First-principles data

ordered InP0.4As0.6 (Imm2), +2% biaxial strain in the (010) plane, other dimensions held
functional: GFN1-xTB (tight binding)
energy relative to the unstrained cell: 8.507 meV/atom
mean in-plane stress, positive in tension: 2.387 GPa

bct elemental tin (I4/mmm)
functional: WC
volume: 27.2 Å³/atom
measured: volume 29.51 Å³/atom (diffraction)

Cd5Hg5S2Se8 (Cm)
functional: DFT (PBE)
volume: 29.6 Å³/atom

Mg2CdZn2O5 (R3m)
functional: MACE-MPA-0 (machine-learned potential)
remark: without LO-TO splitting
top optical phonon: 572 cm-1

cubic double perovskite Ba2BiTaO6
functional: r2SCAN meta-GGA
calculated smallest direct gap: 3.075 eV
measured: Ba2BiTaO6 (R-3): band gap 3.2 eV (film, 40 nm, optical absorption)

cubic lanthanum orthochromite
functional: HSE06 hybrid DFT
remark: not the ground state
largest spin moment on one atom: 2.777 μB
measured: LaCrO3 (Pnma): ordered moment 2.49 μB (powder, for Cr, neutron diffraction)

Fe6PtGa (P4/mmm)
functional: DFT (PBE)
net moment: 1.84 μB/atom

InSbTe3 (Cc)
functional: MACE-MPA-0 (machine-learned potential)
energy of formation: -0.16 eV/atom

Ga2CS (P3m1)
functional: HSE06@PBE
calculated band gap: 1.89 eV

Hg3STe2 (I-4m2)
functional: Stillinger-Weber (force field)
bulk modulus: 49 GPa

VSe (P63mc)
functional: PW91
net moment: 1.49 μB/atom

PbSrHf2O6 (P4/mmm)
functional: DFT (PBE)
calculated band gap: 3.21 eV